Calculated properties

PBE+D3(BJ) predicts that Te_Bi× (site 1 of 3) in BiSbTe₂ (P3m1, trigonal) (36-atom cell, μi = μi(pure element)) (remark: doubtful) has a defect formation energy of 1.12 eV. AM05 gives Cu3Au-type Ni₃Pt (remark: doubtful: it includes the strain energy of another functional's geometry) an energy of mixing from Ni and Pt in the Fm-3m structure of -58.20 meV/atom. AM05 gives hexagonal close-packed Zn a density of states within about 0.4 eV of the Fermi level of 0.211 states/eV per atom. PET-OMat-S (machine-learned potential) predicts that CuSn4 (Ccce) has a volume of 25.0 Å³ per atom. PBE+D3(BJ) predicts that V_I× (2-fold site) in LiAuI₄ (P2₁/c, monoclinic) (24-atom cell, μi = μi(pure element)) has a defect formation energy of 1.47 eV. DFT-PBE predicts that Fe_Ge in a sheet of MgGeBr₆ (1-in-4 replacement) has a lattice constant a of 6.640 Å, a height between the outermost atoms of 2.966 Å, a mean distance from the doped site to its 6 nearest neighbours of 2.437 Å and a change in area per atom of -0.599 %. PET-OMat-S (machine-learned potential) gives the Pb₅S₄Te(11-20) surface (R-3m, rhombohedral) (4.3 Å slab) a surface energy of 0.17 J/m². DFT-PBEsol gives Alᵢ× in GaAl₇As₈ (C2/m, monoclinic) (calculated in a cell of 32 atoms) a largest shift of a host atom of 0.473 Å. PET-OMat-S (machine-learned potential) predicts that Sc₃AlInN₅ (Imm2, orthorhombic) has an energy of formation of -1.29 eV per atom. DFT-PBEsol gives a neutral Al vacancy in LaYAl2O6 (R32) (40-atom cell, from the pure elements) (remark: doubtful: it includes the strain energy of another functional's geometry) a defect formation energy of 11.98 eV. DFT-PBEsol predicts that ZnSiN₂ (R3m, rhombohedral) has a hole mass (harmonic mean over directions) of 0.567 m_e, a shear modulus (Hill average) of 92.97 GPa, a Young's modulus (Hill average) of 239.0 GPa, an elastic constant C11 of 334.8 GPa and an elastic constant C12 of 121.9 GPa. MACE-MPA-0 (machine-learned potential) gives Mo_W× (site 1 of 2) in a sheet of W₂MoS₆ (27-atom cell, μi = μi(pure element)) a defect formation energy of -0.12 eV. DFT-PBE gives MgCuCr₄Se₈ (F-43m, cubic) a largest spin moment on one atom of 2.920 μB and an energy of mixing from CuCr2Se4 and MgCr2Se4 in the I41/amd structure of 14.76 meV/atom. DFT-PBEsol gives InAlO₃ (R3c, rhombohedral) a hole mass (harmonic mean over directions) of 2.684 m_e. rSCAN predicts that the beta-Ga₂O₃(100) surface (C2/m, monoclinic) (6.1 Å slab) has an electron affinity of 4.93 eV. Measurements on it find an electron affinity of 4 eV (single crystal, (100) face, photoemission spectroscopy). DFT-PBE predicts that a (0001) slab of akimotoite (MgSiO₃) (9.1 Å slab) has a calculated band gap of 4.04 eV. When bulk MgSiO3 (enstatite, Pbca) is measured, the band gap is 8.8 eV (300 K, normal-incidence specular reflectance). DFT-PBE gives a neutral Te-on-Hg antisite in CdHgTe2 (P-4m2) (32-atom cell) a mean outward shift of the defect site's first shell of neighbours of 0.139 Å and a largest shift of a host atom of 0.309 Å. DFT-PBE gives a (001) film of Fe4Ni (about 7 Å thick, with Ru for the outermost Fe) a mean distance to the nearest neighbour of 2.462 Å, a height between the outermost atoms of 5.659 Å and a distance from a replaced site to the nearest atom of the rest of the film of 2.456 Å. DFT (LDA) gives Pb₂ZrSnO₆ (P4mm, tetragonal) an energy of formation of -2.29 eV per atom. r2SCAN+rVV10 gives NbVO₅ (Cm, monoclinic) a calculated widest gap near the Fermi level of 2.060 eV and a calculated gap between filled and empty levels of 2.060 eV. PET-MAD-S 1.6 (machine-learned potential) predicts that P_C in Si₇C (P-43m, cubic) (1-in-4 replacement) has a substitution energy of -1.55 eV. DFT-PBE gives the (010) surface of CoNiAl5 (Cm) (4.2 Å film) a calculated band gap of 0.00 eV. DFT-PBEsol predicts that CuAgCr₂Ti₂S₈ (Imm2, orthorhombic) has an energy of formation of -0.90 eV per atom. DFT-PBEsol predicts that the L12 PdCu₃(111) surface (Pm-3m, cubic) (6.3 Å slab) has a work function of 5.09 eV. DFT (r2SCAN) gives O substituting for N (site 2 of 5) in Ga6N5P (P3m1) (1 in 15) a lattice constant a of 3.305 Å, a lattice constant c of 16.29 Å, a mean distance from the doped site to its 4 nearest neighbours of 2.069 Å and a change in volume per atom of 1.246 %. DFT (r2SCAN) gives tetragonal GeO₂ a calculated widest gap near the Fermi level of 1.902 eV and a calculated gap between filled and empty levels of 1.902 eV. When it is measured, the band gap is 4.68 eV (rutile). PBE+D3(BJ) predicts that a 2D slab of MoReS₄ (Pm, monoclinic) (1L nanosheet) has a cleavage energy of 0.58 J/m². r2SCAN+D3(BJ) gives a 2D slab of Sn₃SeS₂O₃ a calculated band gap of 2.23 eV. r2SCAN+rVV10 predicts that Sc_Sb in Bi₄Sb₂Te₉ (P-1, triclinic) (1-in-4 replacement) has a substitution energy of -3.19 eV. LAK gives a 2D slab of InS (R3m, rhombohedral) (1L nanosheet) an ionization potential of 6.79 eV. r2SCAN+D3(BJ) gives a sheet of Sn4Se5S3 (Cm) (3 layers) a calculated smallest direct gap of 1.153 eV. RPBE predicts that SiO₂ (Pna2₁, orthorhombic) has a calculated band gap of 5.90 eV. Measurements on SiO2 (phase not stated) find a band gap of 9.0 eV (300 K).